Calculated properties

When orthorhombic NaMg2InSe4 (Ama2) is calculated with DFT (PBEsol), the heat of formation is -0.95 eV atom⁻¹. We ran SOGGA11 on layered perovskite strontium pyroniobate (Cmc21) and found that its directionally averaged hole effective mass (harmonic mean) is 2.092 m₀. We ran DFT (PBEsol) on a neutral Sc vacancy (site 3 of 3) in Sc5ZrSb6 (C2/m) (48-atom cell, from the pure elements) and found that its ΔEf is 3.08 eV. Experiment gives Sr3Rh8B6 (Fmmm) a = 5.572, b = 9.921, c = 17.118 Å (diffraction, on the paper's own axes). We ran r2SCAN meta-GGA on orthorhombic Sr3Rh8B6 (Fmmm) and found that its length of lattice vector a is 5.577 Å, its length of lattice vector b is 9.967 Å and its c-axis length is 17.09 Å. We ran r2SCAN meta-GGA on a neutral Pd vacancy in cubic PdAu7 (Fm-3m) (32-atom cell) and found that its density of states within about 0.4 eV of the Fermi energy is 0.282 states/eV per atom. When a neutral Zr-on-Hf antisite defect (5-fold site) in a sheet of Hf4ZrS8Te2 (30-atom cell) is calculated with HSE06 hybrid DFT, the geometric thickness (center to center of the outermost atoms) is 4.032 Å, the mean outward NN displacement Δr around the defect is 0.015 Å and the maximum host-atom displacement is 0.020 Å. When the orthorhombic MgPb2SSe2 (010) surface (Imm2) (8.8 Å film) is calculated with r2SCAN meta-GGA, the IP is 4.39 eV. We ran r2SCAN meta-GGA on a Rb dopant on a K site in monoclinic KH3O2 (P21/c) (1 in 8) and found that its length of lattice vector a is 5.827 Å, its length of lattice vector b is 5.770 Å, its c-axis length is 7.898 Å, its mean distance between the dopant and its 18 nearest neighbours is 2.971 Å and its atomic volume change ΔΩ/Ω0 is 1.625 %. When C substituting for S in 1T-NbS2 (P-3m1) (2.78% C) is calculated with rVV10 (remark: doubtful: the cells may differ in a second way, such as a distortion that only some of them made, so their differences needn't come from the stated change), the density of states within about 0.4 eV of the Fermi energy is 0.495 states/eV per atom. We ran SG4 on a K dopant on a Sr site in monoclinic Sr2Ca3LaTe6 (C2/m) (1 in 6) and found that its density of states within about 0.4 eV of the Fermi energy is 0.223 states/eV per atom. When a neutral O vacancy (site 2 of 4) in Cs2Li2TiO4 (P-1) (36-atom cell, from the pure elements) is calculated with SevenNet-l3i5 (machine-learned potential), the ΔEf is 5.55 eV. We ran DFT (PBEsol) on rhombohedral SrMgAuAg (R3m) and found that its heat of formation is -0.46 eV atom⁻¹. When monoclinic Nb4Pd9Pt3 (Cm) is calculated with PET-OMat-S (machine-learned potential), the polycrystalline shear wave velocity is 2.582 km/s and the Debye temperature ΘD from the average sound velocity is 343.9 K. When a Si dopant on a Ga site (next to 4 N) in hexagonal Ga3N2As (P63mc) (1 in 24) is calculated with DFT-LDA (remark: doubtful: it includes the strain energy of another functional's geometry), the substitution energy E_sub is 0.10 eV. When a neutral Zn vacancy (site 3 of 3) in monoclinic Mg2Zn3Se3Te2 (Cm) (30-atom cell) is calculated with PBEsol+D3(BJ), the computed largest energy gap near the Fermi level is 1.604 eV and the computed HOMO-LUMO gap is 0.000 eV. When orthorhombic NaRaAgAs2 (F222) is calculated with PET-MAD-S 1.6 (machine-learned potential), the B0 is 43 GPa. When a neutral La interstitial in tetragonal La2RuAgC (P4/mmm) (30-atom cell) is calculated with r2SCAN meta-GGA, the density of states within about 0.4 eV of the Fermi energy is 0.586 states/eV per atom. We ran MACE-MPA-0 (machine-learned potential) on rhombohedral Ni2CuAl5 (R3m) and found that its B0 is 104 GPa. When a Si dopant on a Ge site in cubic Sc4Ge3 (I-43d) (1 in 12) is calculated with DFT-LDA (remark: doubtful: the average over energy may be far from the value at the Fermi level itself, and can even change the other way), the density of states within about 0.4 eV of the Fermi energy is 0.502 states/eV per atom. We ran r2SCAN meta-GGA on the (010) surface of LaYFe2CGe2 (Cm) (8.0 Å film) (remark: doubtful) and found that its magnetization M is 0.29 μB per atom. We ran DFT (PBEsol) on a Co dopant on a Si site in X1-lutetium oxyorthosilicate (1 in 4) and found that its total spin magnetic moment of the cell is 5 μ_B and its maximum spin magnetic moment on a single atom is 2.894 μ_B. We ran r2SCAN-L on monoclinic HfZrSe3Te (C2/m) (remark: doubtful: it includes the strain energy of another functional's geometry) and found that its heat of formation is -1.35 eV atom⁻¹. We ran r2SCAN meta-GGA on a P dopant on a S site (site 2 of 2) in tetragonal Cd5OS4 (I-4m2) (1 in 12) and found that its substitution energy E_sub is 2.59 eV. When a (110) thin film of Ca5PdAu4 (about 8 Å thick, with Ag for the outermost Au) is calculated with HSEsol, the density of states within about 0.2 eV of the Fermi energy is 0.471 states/eV per atom. When monoclinic Ta2ZnBrCl5 (Cm) is calculated with r2SCAN+D3(BJ), the heat of formation is -1.15 eV atom⁻¹. We ran r2SCAN meta-GGA on a neutral Ti-on-Mo antisite defect (next to 4 Mo and 4 Ti) in cubic TiNbMo2 (F-43m) (32-atom cell) and found that its mean outward NN displacement Δr around the defect is 0.034 Å and its maximum host-atom displacement is 0.037 Å. We ran MACE-MPA-0 (machine-learned potential) on MgTi2Co3 (P4/mmm) and found that its cell volume per atom is 13.5 A^3/atom. When the orthorhombic CdHg2S2Se (010) surface (Cmc21) (7.3 Å film) is calculated with N12-SX, the computed lowest direct band-gap energy E_dir is 1.803 eV. When orthorhombic Na2AuCoO4 (Amm2) is calculated with r2SCAN meta-GGA (remark: not the ground state), the computed energy gap is 1.17 eV. We ran r2SCAN meta-GGA on the (010) surface of Cd2Hg3S3Se2 (Imm2) (8.5 Å film) and found that its surface formation energy is 0.27 J/m^2. When a neutral Pb vacancy in triclinic MgPb2SnS4 (P-1) (32-atom cell) is calculated with MVS, the computed largest energy gap near the Fermi level is 0.644 eV and the computed HOMO-LUMO gap is 0.644 eV. When a neutral Mo-on-W antisite defect (site 3 of 4) in monoclinic W7MoN8 (P2) (32-atom cell, from the pure elements) is calculated with r2SCAN+SOC (remark: doubtful: it includes the strain energy of another functional's geometry), the ΔEf is -0.63 eV.